DFT results

1. InRuCo2C [Cmmm, no. 65]: PET-OMat-S (machine-learned potential) average volume per atom 12.2 Å³/atom
2. KTl2AgH4 [Imm2, no. 44]: PET-MAD-S 1.6 (machine-learned potential) average volume per atom 18.4 Å³/atom
3. Mg2NbSb3 [Cmcm, no. 63]: PBEsol average volume per atom 23.6 Å³/atom
4. rhombohedral LaFeO3: r2SCAN average volume per atom 12.2 Å³/atom; vs experimental value: LaFeO3 (Pnma): volume 12.11 Å³/atom (diffraction)
5. MgYSn2 [I4/mmm, no. 139]: PBEsol average volume per atom 23.8 Å³/atom
6. Ba4S3O [P-43m, no. 215]: MACE-MPA-0 (machine-learned potential) average volume per atom 39.1 Å³/atom
7. Mg3Y2Au2 [Cmmm, no. 65]: r2SCAN average volume per atom 24.1 Å³/atom
8. LiYF4 [I41/a]: PBEsol average volume per atom 11.8 Å³/atom; vs experimental value: volume 11.93 Å³/atom (diffraction)
9. CsRb2TaS2Se2 [Fmm2, no. 42]: r2SCAN average volume per atom 36.3 Å³/atom
10. Mg5PrY2 [Fmmm, no. 69]: PBEsol average volume per atom 25.7 Å³/atom
11. Mg2Zn3STe4 [R3m, no. 160]: PBEsol average volume per atom 27.8 Å³/atom
12. V2Cr2Al5 [Immm]: r2SCAN (remark: doubtful) average volume per atom 14.9 Å³/atom
13. Sn2STe [Pmc2_1, no. 26]: optB88-vdW average volume per atom 30.8 Å³/atom
14. CoIrCu4In6 [C2/m]: r2SCAN average volume per atom 16.2 Å³/atom
15. Ag7Al3 [Pmm2]: r2SCAN average volume per atom 16.8 Å³/atom
16. Zn5S4Se [I-4]: SevenNet-0+D3(BJ) (machine-learned potential) average volume per atom 20.1 Å³/atom
17. Mg4Au5Al [P4/mmm, no. 123]: r2SCAN average volume per atom 17.2 Å³/atom
18. EuNiSi2 [Cmcm, no. 63]: CHGNet 0.3.0 (machine-learned potential) (remark: not the ground state) average volume per atom 17.4 Å³/atom
19. Cu2HfS2Se [C2/m, no. 12]: MACE-MPA-0 (machine-learned potential) average volume per atom 20.4 Å³/atom
20. BaFe2Se4 [I4/m, no. 87]: PBEsol (remark: not the ground state; doubtful) average volume per atom 22.1 Å³/atom
21. CoNiPtCu4 [C2/c, no. 15]: PBEsol average volume per atom 11.7 Å³/atom
22. TaNb2Ge6 [C222, no. 21]: r2SCAN average volume per atom 16.1 Å³/atom
23. AlGa3Ge2O10 [Cm, no. 8]: PBEsol average volume per atom 10.6 Å³/atom
24. Cu2HgSnSe2S2 [Fmm2, no. 42]: PBEsol average volume per atom 22.6 Å³/atom